{"formula": "rock-salt lanthanum bismuthide", "case": "lattice fixed to that of LaSb", "xc": "DFT (PBE)", "bulk modulus B [GPa]": 59, "measured": "LaBi (rock salt (B1), Fm-3m): bulk modulus 52 GPa (powder, high-pressure synchrotron XRD)"}
{"formula": "wurtzite indium nitride", "sg": "P6₃mc, hexagonal", "xc": "DFT (PBE)", "bulk modulus B [GPa]": 124, "measured": "bulk modulus 125.5 GPa (wurtzite, X-ray diffraction)"}
{"formula": "antifluorite magnesium germanide", "sg": "Fm3̄m, cubic", "xc": "AM05", "bulk modulus B [GPa]": 52, "measured": "bulk modulus 54.6 GPa (single crystal, from measured single-crystal elastic constants)"}
{"formula": "AuAgCd2Pb2", "sg": "F222", "xc": "SevenNet-l3i5 (machine-learned potential)", "remark": "doubtful: it relaxed to a cell whose proportions differ from the given one's by over 8%", "bulk modulus B [GPa]": 47}
{"formula": "Mg4HfSnSi2N8", "sg": "P1", "xc": "PET-OMAD-S (machine-learned potential)", "bulk modulus B [GPa]": 142}
{"formula": "rhombohedral magnesium zinc selenide MgZnSe₂", "sg": "R3m, rhombohedral", "xc": "PET-OMat-S (machine-learned potential)", "bulk modulus B [GPa]": 49}
{"formula": "orthorhombic Al₄As₃Sb", "sg": "Pmm2, orthorhombic", "xc": "DFT (PBEsol)", "bulk modulus B [GPa]": 67}
{"formula": "YTlO3", "sg": "R32", "xc": "DFT (PBEsol)", "bulk modulus B [GPa]": 137}